Compound  Symmetry  Case  Theory  Remark  Result  measured
Sr8Sb5Te  I-4  Bi atom occupying a Sb lattice site (site 1 of 2), 1 of 10 replaced  N12  -  substitution energy E_sub 0.3 eV  -
m-LaVO4  -  Ca atom occupying a La lattice site, 1 of 4 replaced  hybrid DFT (HSE06)  -  computed largest energy gap near the Fermi level 4.138 eV; computed electronic gap between occupied and empty levels 0.402 eV; net spin magnetic moment per cell 1 μB; maximum local spin moment 0.309 μB  undoped LaVO4 (monoclinic monazite, P21/c): band gap 3.5 eV (powder)
RuNi4Al5  P4/m  (101) surface, 10.7 Å film  DFT (r2SCAN)  -  computed VBM–CBM gap 0.0 eV  -
Mo2VO6  P42/mnm  (001) facet, 4.2 Å thick layer  SevenNet-l3i5 (machine-learned potential)  -  surface formation energy 1.9 J/m^2  -
Sn5Ge3Si4  P3m1  neutral Si vacancy (site 1 of 4), periodic cell with 36 atoms  DFT (r2SCAN)  -  maximum atomic displacement in the host lattice 2.278 Å  -
Sb3Se2  R-3m  S atom occupying a Se lattice site, 1 of 14 replaced  rVV10  -  average DOS within approximately ±0.4 eV of the Fermi level 0.568 states/eV per atom  -
K2NaInBr4  P2/m  Pb atom occupying an In lattice site, 1 of 4 replaced  PET-OMat-S (machine-learned potential)  -  substitution energy E_sub 0.8 eV  -
YRhBC  P4/nmm  Si substituting for C, 1 in 8  DFT (r2SCAN)  -  average DOS within approximately ±0.4 eV of the Fermi level 0.303 states/eV per atom  -
Co4PtNi4  I4/mmm  (110) facet, 10.6 Å thick layer  DFT (r2SCAN)  doubtful: the run may have ended in a false, metastable or unconverged electronic or spin state  average DOS within approximately ±0.2 eV of the Fermi level 0.833 states/eV per atom; spin polarization near the Fermi level -62.78 %  -
MgY2HfO6  P21/c  -  DFT (r2SCAN)  -  formation energy -3.7 eV/atom  -
Zn3Al2Te6  R3  neutral Zn vacancy, periodic cell with 33 atoms  hybrid DFT (HSE06)  -  computed electronic gap between occupied and empty levels 1.278 eV  -
Mg2Cr2O7  C2/m  (110) surface, 4.9 Å film  hybrid DFT (HSE06)  doubtful: the run may have ended in a false, metastable or unconverged electronic or spin state  computed VBM–CBM gap 0.4 eV  -
ordered Cd0.5Zn0.5Si0.5Ge0.5As2  I-4  -  DFT (LDA)  -  harmonic average of the effective mass of holes over crystal directions 0.065 m0  -
ordered Mg2Sc3Hf0.5Zr0.5  I4/mmm  -  SOGGA  -  average DOS within approximately ±0.4 eV of the Fermi level 1.107 states/eV per atom; highest Gamma-point phonon wavenumber of the calculated cell 260.2 cm⁻¹  -
PtPd3Au2  P4/mmm  -  DFT (PBEsol)  -  elastic modulus C33 235.4 GPa; elastic modulus C44 79.64 GPa; isotropic Poisson ratio (VRH) 0.394; polycrystalline longitudinal sound velocity 4.060 km/s; shear sound speed (polycrystalline) 1.696 km/s; ΘD (elastic) 229.6 K  -
NbWS3Se  -  freestanding sheet  DFT (r2SCAN)  -  lattice parameter along the a axis 3.310 Å; lattice constant b 5.738 Å; thickness between the outermost atoms 3.245 Å  -
Au2In2SnBi  R3m  neutral Bi-on-In antisite (4-fold site), periodic cell with 24 atoms  DFT (r2SCAN)  -  mean outward displacement of first-shell atoms from the defect site 0.123 Å; maximum atomic displacement in the host lattice 0.181 Å  -
Co3Si  Fm-3m  neutral Si vacancy, 32-atom cell, Co-rich  DFT (PBEsol)  -  defect formation enthalpy ΔHf 1.8 eV  -
TiMo2RuN4  P-3m1  C atom occupying a N lattice site (next to 3 Mo and 3 Ti), 1 of 16 replaced  vdW-DF3-opt2  doubtful: the cells may differ in a second way, such as a distortion that only some of them made, so their differences needn't come from the stated change  average DOS within approximately ±0.4 eV of the Fermi level 0.621 states/eV per atom  -
Ruddlesden-Popper Ba2SnO4  -  (100) facet, 10.4 Å thick layer  HSE12  -  E_vac − E_CBM 1.4 eV  -
ilmenite NiTiO3  R-3  Hf atom occupying a Ti lattice site, 1 of 8 replaced  DFT (r2SCAN)  not the ground state  lattice parameter along the a axis 5.059 Å; c-axis lattice parameter 13.75 Å; ⟨dNN⟩ (dopant site, 6-fold coordination) 2.078 Å; lattice volume change on a per-atom basis 1.554 %  -
RbKMgSnTe4  I222  -  hybrid DFT (HSE06)  -  CBM effective mass 0.40 m0  -
HfPd5Al  P4/mmm  Pt atom occupying a Pd lattice site (12-fold site), 1 of 20 replaced  mBEEF  -  average DOS within approximately ±0.4 eV of the Fermi level 0.221 states/eV per atom  -
Zr5Ru4Ni  P4/mmm  (110) facet, 9.1 Å thick layer  HSE12s  doubtful: it includes the strain energy of another functional's geometry  surface formation energy 2.2 J/m^2  -
Pd2AgSe4  I41/amd  In atom occupying an Ag lattice site, 1 of 4 replaced  DFT (r2SCAN)  -  substitution energy E_sub -0.7 eV  -
ordered WS1.5Te0.5  Cm  freestanding sheet, 1 ML  r²SCAN+D3(BJ)  -  formation energy -0.7 eV/atom  -
ZrVGe  I4/mmm  (001) facet, 7.2 Å thick layer  DFT (LDA)  doubtful: it includes the strain energy of another functional's geometry  surface formation energy 1.8 J/m^2  -
TiCoNiCu  P4mm  -  DFT (r2SCAN)  doubtful: it includes the strain energy of another functional's geometry  formation energy -0.2 eV/atom  -
ordered HfS1.75Se0.25  Cm  freestanding sheet, 2L  r²SCAN+D3(BJ)  -  ionization potential (IP) 6.5 eV  -
BaPbCa2Te4  P4/mmm  -  PET-OMat-S (machine-learned potential)  -  volume per atom 37 A^3/atom  -
PuIn  P4/mmm  (110) surface, 8.8 Å film  r²SCAN+SOC  doubtful: it includes the strain energy of another functional's geometry  surface formation energy 0.9 J/m^2  -
SrSbO2Cl  Cmcm  (100) facet, 5.6 Å thick layer  hybrid DFT (HSE06)  -  surface formation energy 0.7 J/m^2  -